DFT results

According to PBEsol, Sr$_{6}$SiGeO$_{2}$ (space group Imm2, orthorhombic) has a lowest zone-centre optic mode frequency (negative when imaginary) of 13.90 1/cm. According to PET-OMat-S (machine-learned potential), the potassium mercury telluride K$_{2}$HgTe (space group Fm$\bar{3}$m, cubic) has a heat of formation of -0.8 eV per atom. According to PBEsol, the silver mercury scandium selenide AgHg$_{2}$ScSe$_{4}$ (space group I$\bar{4}$2m, tetragonal) (remark: without LO-TO splitting) has an ω$_{max}$(Γ) of 263 1/cm. According to r2SCAN, ZrIr2Ga (space group I4/mmm) has a lowest zone-centre optic mode frequency (negative when imaginary) of 121.7 1/cm. According to LDA, the Al-La compound Al$_{4}$La (space group I4/mmm, tetragonal) (keeping the Mg$_{4}$La lattice) has a density of states within about 0.2 eV of the Fermi energy of 0.639 states/eV per atom. According to PET-OMat-S (machine-learned potential), the barium magnesium oxide BaMg$_{7}$O$_{8}$ (space group P$\bar{6}$m2, hexagonal) has an average volume per atom of 12 A^3/atom. According to PET-OMat-S (machine-learned potential), rutile VO2 (space group P42/mnm) (+1% uniaxial strain along [110]) has a lowest zone-centre optic mode frequency (negative when imaginary) of 172.0 1/cm. At the PET-OMat-S (machine-learned potential) level, wurtzite GaN (space group P63mc) (+2.4% uniaxial strain along [1-100]) shows an average volume per atom of 12 A^3/atom. When unstrained GaN (P63mc) is measured, the volume is 11.52 Å³/atom (diffraction). At the HSE06 level, Ge$_{7}$Si (space group R3m, rhombohedral) shows an average volume per atom of 23 A^3/atom. According to PBEsol, the calcium magnesium oxide Ca$_{2}$MgO$_{3}$ (space group P$\bar{3}$m1, trigonal) has an elastic constant C$_{13}$ of 67.21 GPa, an elastic constant C$_{33}$ of 252.4 GPa, an elastic constant C$_{44}$ of 85.92 GPa, a Voigt-Reuss-Hill Poisson ratio ν$_{VRH}$ of 0.235, a polycrystalline longitudinal elastic wave velocity v$_{l}$ of 8.195 km s⁻¹ and an isotropic aggregate V$_{S}$ of 4.823 km s⁻¹. At the WC level, the cesium indium telluride CsInTe$_{2}$ (space group I$\bar{4}$m2, tetragonal) shows a heat of formation of -0.7 eV per atom. According to M06-SX, ScGaAlN3 (space group P3m1) has a theoretical E$_{gap}$ of 2.9 eV. At the HISS level, Mg3Nb2O8 (space group C2/m) (-4.5% uniaxial strain along [001]) shows a lowest zone-centre optic mode frequency (negative when imaginary) of 127.1 1/cm. According to r2SCAN, the iridium platinum oxide IrPtO$_{4}$ (space group Cmmm, orthorhombic) has a cell parameter a of 6.404 angstrom, a lattice parameter b of 6.379 angstrom, a c lattice constant of 3.164 angstrom, a density of 11.59 g/cm^3, an average nearest-neighbour interatomic distance of 1.973 angstrom and a mean Pt–neighbor distance (6 nearest neighbors) of 2.000 angstrom. According to HSE06, Zn$_{2}$BeHgS$_{2}$Se$_{2}$ (space group P2, monoclinic) (+4.5% shear deformation between [001] and [010]) has an average nearest-neighbour interatomic distance of 2.284 angstrom, a d$_{min}$(Hg–first shell) of 2.530 angstrom and a maximum first-shell bond length around mercury of 2.611 angstrom. At the r2SCAN+SOC level, Mn2Ge (space group P63/mmc) (+1% biaxial strain in the (0001) plane, other dimensions held) shows a density of states within about 0.2 eV of the Fermi energy of 0.562 states/eV per atom, a maximum atom-resolved spin moment of 3.455 Bohr magnetons and a magnitude of the largest atomic orbital magnetic moment of 0.014 Bohr magnetons.